According to PBE+U, tetragonal Mn₂ZnGe₂O₇ (space group P4̄2₁m) has a largest local magnetic moment (spin contribution) of 4.660 μB. According to PBEsol, orthorhombic NiCrO₄ (space group Cmcm) (under uniaxial strain of -1% in the [100] direction) has a largest local magnetic moment (spin contribution) of 1.389 μB, an energy relative to the unstrained structure of 0.636 meV atom⁻¹ and a uniaxial stress (+ tensile, − compressive) of -1.801 GPa. According to PW91, tetragonal BaFe₂ZrO₆ (space group P4/mmm) (remark: doubtful) has a largest local magnetic moment (spin contribution) of 2.355 μB. According to PBEsol, orthorhombic MnS (space group Cmc2₁) (under uniaxial strain of +1% in the [001] direction) has a largest local magnetic moment (spin contribution) of 3.878 μB, an energy relative to the unstrained structure of 0.354 meV atom⁻¹ and a uniaxial stress (+ tensile, − compressive) of 0.599 GPa. In experiments on unstrained MnS (α, Fm-3m), the ordered moment is 5 μB (for Mn, 4.2 K). According to rSCAN, tetragonal La₂FeAlO₆ (space group P4/mmm) (remark: doubtful) has a largest local magnetic moment (spin contribution) of 3.941 μB. At the PBEsol level, cubic TiNiGe (space group F4̄3m) (same cell size and shape as TiNiSn) shows a largest local magnetic moment (spin contribution) of 0.000 μB, a Poisson's ratio (Hill) of 0.185, a longitudinal sound velocity v_l (polycrystalline) of 5.301 km s⁻¹, a polycrystalline shear wave velocity of 3.294 km s⁻¹ and a θ_D from elastic constants of 422.0 K. According to HSE06, triclinic H₁₂CuGeN₂O₆ (space group P1̄) (same cell size and shape as H₁₂CuSnN₂O₆) has a largest local magnetic moment (spin contribution) of 0.707 μB. At the PBE+U level, orthorhombic Ca₄Ni₆MoO₁₆ (space group Fmm2) shows a largest local magnetic moment (spin contribution) of 2.060 μB. At the HSE06 level, tetragonal Pb₂FeTaO₆ (space group P4/mmm) (biaxially strained by +0.8% in the (001) plane) (remark: not the ground state) shows a largest local magnetic moment (spin contribution) of 4.052 μB. In the lab, unstrained Pb2FeTaO6 (alloy, R3m) shows an ordered moment of 3.08 μB (for Fe, 10 K, neutron powder diffraction). According to HSEsol, monoclinic ordered TiCl₁.₅I₁.₅ (space group Pm) (under uniaxial strain of +2.25% in the [010] direction) has a largest local magnetic moment (spin contribution) of 0.001 μB. At the PBE level, hexagonal Na₆CrP₄ (space group P6₃mc) shows a largest local magnetic moment (spin contribution) of 0.000 μB. According to r2SCAN, Na3Ni3MnO8 (space group R-3m) has a largest local magnetic moment (spin contribution) of 2.890 μB. At the LDA level, NaY2FeO6 (space group R-3) (+3% uniaxial strain along [0001]) shows a largest local magnetic moment (spin contribution) of 2.502 μB. According to HSEsol, Fe4WTeO12 (space group Cmmm) (on the lattice of Fe4TeSeO12) has a largest local magnetic moment (spin contribution) of 0.875 μB. At the PBE+U level, CdCo3O4 (space group R-3c) shows a largest local magnetic moment (spin contribution) of 2.660 μB. According to r2SCAN, BaMnSb2 (space group I4/mmm) has a largest local magnetic moment (spin contribution) of 4.131 μB. Measurements on it find an ordered moment of 3.95 μB (for Mn, at 4 K, by neutron diffraction, on a single crystal). At the PBE+U level, tetragonal Ba₂CoSi₂O₇ (space group P4̄2₁m) shows a largest local magnetic moment (spin contribution) of 2.720 μB. According to PBE, Cs2MnS2 (space group Ibam) (+2% uniaxial strain along [001], other dimensions held) has a largest local magnetic moment (spin contribution) of 4.101 μB, an energy relative to the unstrained structure of 1.894 meV atom⁻¹ and a uniaxial stress (+ tensile, − compressive) of 0.856 GPa. According to r2SCAN, monoclinic La₂MnPtO₆ (space group P2₁/c) has a largest local magnetic moment (spin contribution) of 4.370 μB. According to r2SCAN, Co5CdO8 (space group F-43m) has a largest local magnetic moment (spin contribution) of 2.590 μB. At the r2SCAN level, monoclinic ordered Cs₀.₅Na₃.₅FeO₃ (space group C2/m) shows a largest local magnetic moment (spin contribution) of 3.530 μB. At the PBE level, orthorhombic Ca₅V₂Bi₆ (space group Pbam) shows a largest local magnetic moment (spin contribution) of 1.940 μB. According to PBE, rhombohedral TiBiSc₂O₆ (space group R3) has a largest local magnetic moment (spin contribution) of 0.155 μB. According to HSE06, BaCuO2 (space group Pmma) has a largest local magnetic moment (spin contribution) of 0.667 μB. At the PBE level, tetragonal Pb₃Ru₂O₇ (space group I4/mmm) (remark: doubtful) shows a largest local magnetic moment (spin contribution) of 0.496 μB. At the AM05 level, cubic Mn₄Hg₃Pd (space group Im3̄m) shows a largest local magnetic moment (spin contribution) of 3.546 μB. According to PBE+U, orthorhombic Be₃CuO₄ (space group Amm2) has a largest local magnetic moment (spin contribution) of 0.727 μB. At the PBEsol level, PrVO3 (space group Pm-3m) shows a largest local magnetic moment (spin contribution) of 2.164 μB. In the lab, PrVO3 (P21/c) shows an ordered moment of 1.62 μB (single crystal, for Pr, 10 K, single-crystal neutron diffraction). According to MS2, orthorhombic Li₂FeSiO₄ (space group Amm2) has a largest local magnetic moment (spin contribution) of 3.399 μB. At the r2SCAN level, rhombohedral MgCoO₂ (space group R3̄m) (P = 2 GPa) shows a largest local magnetic moment (spin contribution) of 2.567 μB. At the PBE+U level, rhombohedral Cs₄CaNi₃F₁₂ (space group R3̄m) shows a largest local magnetic moment (spin contribution) of 1.840 μB. According to PBEsol, monoclinic HgMnS₂ (space group Cm) (same cell size and shape as CdMnS₂) has a largest local magnetic moment (spin contribution) of 4.045 μB.